Simulation summary

* ordered HfSi₀.₅Ge₀.₅ in Pmmm: PBE density of states within about 0.2 eV of the Fermi level 0.444 states/eV per atom, mean Fermi velocity 4.594 10⁵ m/s
* cubic HfPbO₃, under 2 GPa: PBE volume 14.2 Å³/atom [measured: HfPbO3 (Pbam) at ambient pressure: volume = 14.10 Å³/atom (100 K, diffraction)]
* ordered In₀.₅Ga₀.₅AlO₃ in R3: MACE-MPA-0+D3(BJ) (machine-learned potential) lowest optical phonon at the zone centre (negative if imaginary) 155.6 cm⁻¹
* PbHgTe2 in R-3m: LDA bulk modulus 63 GPa
* YAgS₂ in R3̄m: PBE volume 21.6 Å³/atom
* Al₂ScLuO₆ in I4̄2m: SevenNet-l3i5+D3(BJ) (machine-learned potential) formation energy -3.29 eV/atom
* ordered Ta₀.₅Nb₀.₅TiSi₂ in Pmmm, under 2.5 GPa: PBEsol volume 14.6 Å³/atom
* Ga₂InSb₃ in P3m1: LDA (remark: doubtful) elastic constant C44 25.25 GPa, Poisson's ratio (Hill average) 0.278, Vickers hardness (empirical estimate) 4.059 GPa, longitudinal speed of sound in a polycrystal 3.898 km/s, transverse speed of sound in a polycrystal 2.161 km/s, elastic Debye temperature 231.2 K
* BaLuO2I in Cmcm: PBEsol static dielectric constant 13.3
* Al₅NiCo in Cm: r2SCAN density of states within about 0.2 eV of the Fermi level 0.467 states/eV per atom
* SnSe, sheet: PBEsol mean distance to the nearest neighbour 2.685 Å, height between the outermost atoms 2.709 Å, lattice constant a 4.230 Å, lattice constant b 4.237 Å, mean distance from the Sn site to its 5 nearest neighbours 2.932 Å
* ordered Cd₀.₅Zn₀.₅S₀.₅Se₀.₅ in P3m1: PET-MAD-S 1.6 (machine-learned potential) volume 24.0 Å³/atom